Compound  Space group  System  Functional  Remark  Result  expt.
triclinic Pd4Au2Ag  P1  neutral gold vacancy (V_Au) (next to 2 Ag, 2 Au and 8 Pd), periodic cell with 28 atoms  DFT (PBEsol)  -  average DOS within approximately ±0.4 eV of the Fermi level 1.106 states/eV per atom  -
tetragonal ordered Sr0.75Ca0.25Zn  P4/mmm  lanthanum replacing calcium (La_Ca), 1/4 substitution  BEEF-vdW  -  average DOS within approximately ±0.4 eV of the Fermi level 0.715 states/eV per atom  -
tetragonal Cu2NiAsS4  I-42m  zinc replacing copper (Zn_Cu), 1/8 substitution  hybrid DFT (HSE06)  -  average DOS within approximately ±0.4 eV of the Fermi level 0.334 states/eV per atom  -
ScRhGe  Pnma  Ti substituting for Sc, 1 in 8  DFT (r2SCAN)  -  average DOS within approximately ±0.4 eV of the Fermi level 0.472 states/eV per atom  -
orthorhombic Sc5BiSe4  Immm  neutral scandium vacancy (V_Sc) (site 3 of 3), periodic cell with 30 atoms  DFT (PBEsol)  -  average DOS within approximately ±0.4 eV of the Fermi level 0.518 states/eV per atom  -
orthorhombic LaHfCo10  Pmmm  -  WC  -  average DOS within approximately ±0.4 eV of the Fermi level 1.399 states/eV per atom; electron spin polarization in an energy window around E_F -67.70 %; largest atomic spin magnetic moment 1.451 μ_B  -
tetragonal ordered Hf2Mo0.5W0.5Pb  P4/mmm  -  MN15-L  -  average DOS within approximately ±0.4 eV of the Fermi level 0.476 states/eV per atom  -
monoclinic PtGeSb  P21/c  -  DFT (r2SCAN)  -  average DOS within approximately ±0.4 eV of the Fermi level 0.107 states/eV per atom  -
D022 TaAl3  -  silver replacing aluminum (Ag_Al) (site 1 of 2), 1/27 substitution  hybrid DFT (HSE06)  -  average DOS within approximately ±0.4 eV of the Fermi level 0.191 states/eV per atom  -
TiPt2Se3Te3  P3m1  Sb substituting for Te (site 1 of 3), 1 in 12  BEEF-vdW  -  average DOS within approximately ±0.4 eV of the Fermi level 0.470 states/eV per atom; electron spin polarization in an energy window around E_F 28.99 %; total spin magnetic moment of the cell 1.415 μ_B; largest atomic spin magnetic moment 0.369 μ_B  -
tetragonal La5CoSn  P4/mmm  neutral tin-on-cobalt antisite defect (Sn_Co), periodic cell with 28 atoms  hybrid DFT (HSE06)  -  average DOS within approximately ±0.4 eV of the Fermi level 0.793 states/eV per atom  -
cubic ordered Hf0.5Zr0.5Cr2  F-43m  titanium replacing hafnium (Ti_Hf), 1/4 substitution  WC  -  average DOS within approximately ±0.4 eV of the Fermi level 0.805 states/eV per atom  -
CaPd4Al6  P-6m2  -  hybrid DFT (HSE06)  -  average DOS within approximately ±0.4 eV of the Fermi level 0.287 states/eV per atom  -
monoclinic NbWB  P21/m  -  DFT (r2SCAN)  -  average DOS within approximately ±0.4 eV of the Fermi level 0.285 states/eV per atom  -
Ti6Ga2N  P4/mmm  Si substituting for Ga, 1 in 8  hybrid DFT (HSE06)  -  average DOS within approximately ±0.4 eV of the Fermi level 0.588 states/eV per atom  -
AlB2-type BaGa2  -  neutral hydrogen at an interstitial site (H_i), periodic cell with 24 atoms  r²SCAN+SOC  -  average DOS within approximately ±0.4 eV of the Fermi level 0.480 states/eV per atom  -
trigonal Ti6NiBi2  P31m  neutral nickel self-interstitial (Ni_i), periodic cell with 27 atoms  DFT (LDA)  -  average DOS within approximately ±0.4 eV of the Fermi level 0.982 states/eV per atom  -
cubic BaSr3Pd  Pm-3m  -  r²SCAN+SOC  -  average DOS within approximately ±0.4 eV of the Fermi level 0.815 states/eV per atom  -
trigonal Nb2C  P-3m1  -  DFT (r2SCAN)  -  average DOS within approximately ±0.4 eV of the Fermi level 0.441 states/eV per atom  -
monoclinic MoAl4  Cm  -  AM05  -  average DOS within approximately ±0.4 eV of the Fermi level 0.372 states/eV per atom  -
cubic HgCr2O4  Fd-3m  -  DFT (PBEsol)  -  average DOS within approximately ±0.4 eV of the Fermi level 0.390 states/eV per atom; electron spin polarization in an energy window around E_F 97.11 %; largest atomic spin magnetic moment 2.835 μ_B  ordered moment = 1.74 μB (for Cr, assuming a single magnetic phase, at a low temperature, by neutron diffraction, on a polycrystal)
monoclinic Fe2Co5Ni5  C2/m  -  optPBE-vdW  -  average DOS within approximately ±0.4 eV of the Fermi level 1.071 states/eV per atom; electron spin polarization in an energy window around E_F -59.78 %; largest atomic spin magnetic moment 2.664 μ_B  -
tetragonal ordered BaMg2In0.5Ga1.5  P-4m2  thallium replacing indium (Tl_In), 1/4 substitution  hybrid DFT (HSE06)  -  average DOS within approximately ±0.4 eV of the Fermi level 0.526 states/eV per atom  -
cubic ZrCu4Al  F-43m  -  r²SCAN+SOC  -  average DOS within approximately ±0.4 eV of the Fermi level 0.536 states/eV per atom  -
trigonal TaMoCN  P-3m1  phosphorus replacing carbon (P_C), 1/8 substitution  DFT (PBEsol)  -  average DOS within approximately ±0.4 eV of the Fermi level 0.312 states/eV per atom  -
tetragonal ordered MgIn4.5Ga0.5  P4/mmm  neutral indium self-interstitial (In_i), periodic cell with 24 atoms  DFT (PBEsol)  doubtful  average DOS within approximately ±0.4 eV of the Fermi level 0.386 states/eV per atom  -
orthorhombic WIrCo2  Ama2  -  hybrid DFT (HSE06)  -  average DOS within approximately ±0.4 eV of the Fermi level 0.361 states/eV per atom; electron spin polarization in an energy window around E_F 20.26 %; largest atomic spin magnetic moment 1.647 μ_B  -
orthorhombic ZrPd7As2  Fmmm  -  MVS  -  average DOS within approximately ±0.4 eV of the Fermi level 0.412 states/eV per atom  -
MgCu6O8  Fm-3m  neutral O vacancy, 30-atom cell  r²SCAN+D3(BJ)  -  average DOS within approximately ±0.4 eV of the Fermi level 0.455 states/eV per atom  -
orthorhombic ZnGaSnSb3  Imm2  neutral antimony vacancy (V_Sb) (next to 2 Sn and 2 Zn), periodic cell with 30 atoms  r²SCAN+SOC  -  average DOS within approximately ±0.4 eV of the Fermi level 0.172 states/eV per atom  -
Ni2PdSn4  C2/m  -  SG4  -  average DOS within approximately ±0.4 eV of the Fermi level 0.371 states/eV per atom  -
orthorhombic MoReS3Se  Pmm2  gallium replacing rhenium (Ga_Re) (next to 4 S and 2 Se), 1/4 substitution  rVV10  -  average DOS within approximately ±0.4 eV of the Fermi level 0.479 states/eV per atom  -